DFT results

HSE03 predicts that AgCuTl2S4 (space group I-4, tetragonal) has a calculated energy band gap of 0.00 eV. PET-OMAD-S (machine-learned potential) gives Zn2SnGeO6 (space group R3, rhombohedral) an average volume per atom of 10.6 Å³ per atom. DFT-LDA predicts that VGeSi (space group F222, orthorhombic) (+1.6% biaxial strain in the (010) plane) has an average volume per atom of 13.5 Å³ per atom. DFT (PBE) gives YScO3 (yttrium orthoscandate) (space group P63/mmc, hexagonal) (+2.4% biaxial strain in the (10-10) plane) a unit-cell parameter c of 12.66 Å, a density ρ of 4.300 g/cm3, a mean nearest-neighbor separation of 2.122 Å, a shortest O nearest-neighbour distance of 2.052 Å, a largest O–ligand distance in the first coordination shell of 2.337 Å and a (10-10) out-of-plane strain of -2.145 %. As measured, unstrained YScO3 (perovskite, Pnma) has a density of 4.931 g/cm³ (from unit-cell volume). DFT (PBEsol) predicts that Li2SrSnS4 (space group I-42m) (+1.2% uniaxial strain along [100]) has an average volume per atom of 21.7 Å³ per atom. Experiment gives unstrained Li2SrSnS4 (I-42m) a volume of 21.94 Å³/atom (296 K, diffraction). HSE06@PBE predicts that ordered WS0.25Se1.75 (space group P3m1, trigonal) has a calculated energy band gap of 1.15 eV. r2SCAN meta-GGA gives ordered In0.8Ga0.2Sb (space group Imm2, orthorhombic) a lattice parameter a of 4.578 Å, a unit-cell parameter b of 22.89 Å, a unit-cell parameter c of 6.469 Å, a density ρ of 5.574 g/cm3, a mean nearest-neighbor separation of 2.768 Å and a shortest Ga nearest-neighbour distance of 2.667 Å. optB86b-vdW gives PdNiGe2 (space group Pmn21, orthorhombic) (-2.4% biaxial strain in the (010) plane) an average volume per atom of 14.8 Å³ per atom. DFT-LDA predicts that YScAlN3 (space group Cm, monoclinic) (remark: doubtful: the gap is so narrow that the bands may be inverted) has a directionally averaged hole effective mass (harmonic mean) of 0.421 m0. rSCAN gives Ru3PtPdNi (space group Pmm2, orthorhombic) (+2% biaxial strain in the (001) plane, other dimensions held) a mean density of states in a window of roughly ±0.2 eV centred on EF of 1.498 states/eV per atom. MACE-MPA-0 (machine-learned potential) gives NbPtAl2 (space group I-4m2, tetragonal) a bulk elastic modulus of 188 GPa. DFT (PBEsol) predicts that KMgH3 (potassium magnesium hydride) (space group Pm-3m, cubic) (-0.75% biaxial strain in the (001) plane) has a calculated Eg^dir of 4.620 eV. rev-vdW-DF2 predicts that ZnSnO2 (space group P4mm) (at 2 GPa) has a change in cell volume of -8.012 %. PET-OMAD-S (machine-learned potential) predicts that calcite-type nitrate of soda (+1.2% biaxial strain in the (0001) plane) has a total energy per atom referenced to zero strain of 0.693 meV atom⁻¹ and an avg. in-plane stress (+ = tension) of 0.724 GPa. vdW-DF-C09 gives ordered Ga0.8Al0.2P (space group R3m, rhombohedral) (+2.25% shear strain between [11-20] and [1-100]) an average electron effective mass of 0.33 m0. r2SCAN meta-GGA predicts that Mo3Si5C8 (space group P3m1) (-0.75% biaxial strain in the (0001) plane) has a mean density of states in a window of roughly ±0.4 eV centred on EF of 0.375 states/eV per atom, a total energy per atom referenced to zero strain of 2.133 meV atom⁻¹ and an avg. in-plane stress (+ = tension) of -3.675 GPa. DFT-LDA predicts that Ga6Al2P7As (space group P3m1) (remark: doubtful: it includes the strain energy of another functional's geometry) has a ΔHf of -0.42 eV/atom. DFT-LDA predicts that RuCuAl (space group F-43m, cubic) has an average volume per atom of 14.3 Å³ per atom. DFT (PBEsol) predicts that Ca2TiSnO6 (space group P4/mmm, tetragonal) (remark: doubtful: it includes the strain energy of another functional's geometry) has a ΔHf of -2.69 eV/atom. DFT-LDA gives Al2InN3 (space group P-3m1, trigonal) an average volume per atom of 9.6 Å³ per atom. DFT (PBEsol) predicts that ZrTa2Nb3N6 (space group Cm, monoclinic) (+1.5% uniaxial strain along [001], other dimensions held) has a mean nearest-neighbor separation of 2.187 Å, a shortest Nb nearest-neighbour distance of 2.169 Å and a largest Nb–ligand distance in the first coordination shell of 2.251 Å. DFT (PBEsol) predicts that W2C (space group P-31m) (-0.75% biaxial strain in the (0001) plane) has a mean density of states in a window of roughly ±0.2 eV centred on EF of 0.575 states/eV per atom, a total energy per atom referenced to zero strain of 2.182 meV atom⁻¹ and an avg. in-plane stress (+ = tension) of -3.907 GPa. revPBE gives MnSe (space group Pmc21) (-3% uniaxial strain along [100]) a magnetization M of 0.00 μB per atom. DFT (PBE) gives Na2LiNbO4 (space group P-6m2, hexagonal) a ΔHf of -1.86 eV/atom. DFT-LDA predicts that alpha-zirconium has a mean density of states in a window of roughly ±0.2 eV centred on EF of 1.038 states/eV per atom. r2SCAN meta-GGA predicts that Ti2Sn3O10 (space group P-421m, tetragonal) has a directionally averaged hole effective mass (harmonic mean) of 2.301 m0 and an E − E(Cmm2 ordering) of -8.664 meV atom⁻¹. MS2 gives In (indium metal) (space group R-3m, rhombohedral) a mean density of states in a window of roughly ±0.4 eV centred on EF of 0.435 states/eV per atom. r2SCAN meta-GGA gives ordered Ge0.25Si0.75O2 (space group C2, monoclinic) (at 16 GPa) an average volume per atom of 10.2 Å³ per atom. HSE06@PBE predicts that LaYAl2O6 (space group R32, rhombohedral) (-2.4% biaxial strain in the (0001) plane, other dimensions held) has a calculated Eg^dir of 6.552 eV. DFT (PBE) predicts that Sc4InB2N7 (space group Cm) (+0.5% biaxial strain in the (001) plane) has a lattice parameter a of 13.52 Å, a unit-cell parameter b of 3.032 Å, a unit-cell parameter c of 8.365 Å, a density ρ of 4.127 g/cm3, a mean nearest-neighbor separation of 1.871 Å and a shortest B nearest-neighbour distance of 1.379 Å. DFT (PBE) predicts that FePtPdNi (space group Pmm2, orthorhombic) (+3.6% biaxial strain in the (001) plane) has a largest Ni–ligand distance in the first coordination shell of 2.772 Å and a (001) out-of-plane strain of -4.385 %. LAK gives SnCd3O4 (space group P3m1, trigonal) (remark: doubtful: it includes the strain energy of another functional's geometry) a ΔHf of -1.28 eV/atom.